Calculated properties

TlGaO$_{2}$ in Fd$\bar{3}$m, under 5 GPa pressure by GLLB-SC -> calculated smallest direct gap 4.956 eV
Al4TeSeS2 in P3m1, -1.5% [1-100] uniaxial strain by HSE06+D3(BJ) -> calculated smallest direct gap 1.810 eV
SnMgO$_{2}$ in P4mm, under 3 GPa pressure by DFT-HSE06 -> calculated smallest direct gap 2.586 eV
SnSi$_{4}$ in Cm by HSE06@PBE -> calculated smallest direct gap 1.048 eV
FeSeS in Pmn2$_{1}$ by GW (G₀W₀@PBEsol) -> calculated smallest direct gap 1.019 eV
zinc-blende GaN in F$\bar{4}$3m by DFT-PBEsol -> calculated smallest direct gap 1.717 eV; vs lab value: band gap 3.3 eV (cubic)
Cd$_{2}$SnZnO$_{4}$ in Pmm2, -1.5% strain applied along the [001] axis by DFT-r2SCAN -> calculated smallest direct gap 1.824 eV
HgBe$_{4}$Te$_{5}$ in I$\bar{4}$ by DFT-PBE -> calculated smallest direct gap 2.271 eV
AlBN$_{2}$ in P3m1, (0001) in-plane biaxial strain of -2% by HSE06@PBE -> calculated smallest direct gap 6.660 eV
rhombohedral GeTe, (0001) in-plane biaxial strain of +1.5% by GW (G₀W₀@PBE) -> calculated smallest direct gap 0.623 eV
Cs2CdPbBr6 in Fm-3m by DFT-HSE06 -> calculated smallest direct gap 3.495 eV
alpha-Si3N4 in P31c by HSE06@PBE -> calculated smallest direct gap 6.254 eV; vs lab value: optical gap 5.6 eV (powder, diffuse reflectance edge)